{"formula": "intermetallic TaMoNb4W6", "sg": "I4/mmm", "xc": "HSE06 hybrid DFT", "DOS near EF (about ±0.4 eV) [states/eV per atom]": 0.488, "isotropic shear modulus μ (Hill approximation) [GPa]": 84.42, "E_Hill [GPa]": 228.8, "frequency of the highest optical mode at Γ in the computed cell [cm⁻¹]": 258.9, "ΔH_mix relative to TaNb2W3 (P4/mmm) and MoNb2W3 (P4/mmm) [meV atom⁻¹]": 0.664, "Poisson's ratio (Hill)": 0.355}
{"formula": "Hf2ZrSe2Te4", "sg": "P3m1", "xc": "HSE06+D3(BJ)", "volume per atom [Å³ per atom]": 26.7}
{"formula": "cesium potassium indium chloride (CsK2InCl6)", "sg": "R3", "case": "-2% biaxial strain parallel to (0001)", "xc": "PET-MAD-S 1.6+D3(BJ) (machine-learned potential)", "volume per atom [Å³ per atom]": 33.2}
{"formula": "AgHg2InSe3S", "sg": "Cm", "xc": "DFT (PBEsol)", "isotropic shear modulus μ (Hill approximation) [GPa]": 14.69, "E_Hill [GPa]": 40.39, "Poisson's ratio (Hill)": 0.374, "longitudinal wave velocity of the polycrystalline aggregate [km s⁻¹]": 3.272, "vt (polycrystal) [km s⁻¹]": 1.466, "Debye temperature ΘD from the average sound velocity [K]": 163.9}
{"formula": "Pb2Sn4TeSe5", "sg": "C2", "xc": "MS-PBEl", "remark": "doubtful: it includes the strain energy of another functional's geometry", "ΔH_mix relative to PbSn2Te3 (Immm) and PbSn2Se3 (Immm) [meV atom⁻¹]": 6.743}
{"formula": "TaAsP", "sg": "P4/nmm", "xc": "OFR2", "calculated band-gap energy [eV]": 0.00}
{"formula": "cadmium cyanamide", "sg": "R-3m", "case": "+0.5% biaxial strain parallel to (0001)", "xc": "r2SCAN meta-GGA", "remark": "without LO-TO splitting", "highest-frequency Γ mode without LO–TO splitting [cm⁻¹]": 2037}
{"formula": "HgZnSTe", "sg": "I212121", "xc": "r²SCAN+SOC", "calculated direct band gap [eV]": 0.562}
{"formula": "indium aluminum gallium phosphide (InAlGa2P4)", "sg": "Amm2", "xc": "PET-OMAD-S (machine-learned potential)", "volume per atom [Å³ per atom]": 21.5}
{"formula": "rubidium chromium fluoride (RbCrF6)", "sg": "R-3", "case": "(0001) in-plane biaxial strain of -3.6%, no out-of-plane cell relaxation", "xc": "MACE-MPA-0 (machine-learned potential)", "remark": "without LO-TO splitting", "highest-frequency Γ mode without LO–TO splitting [cm⁻¹]": 573}
{"formula": "BiNbO4", "sg": "C2/c", "xc": "HSE06 hybrid DFT", "volume per atom [Å³ per atom]": 13.1, "expt.": "BiNbO4 (P-1): volume = 13.55 Å³/atom (diffraction)"}
{"formula": "C2ClNO", "sg": "P-1", "xc": "vdW-DF-cx", "remark": "without LO-TO splitting", "highest-frequency Γ mode without LO–TO splitting [cm⁻¹]": 2212}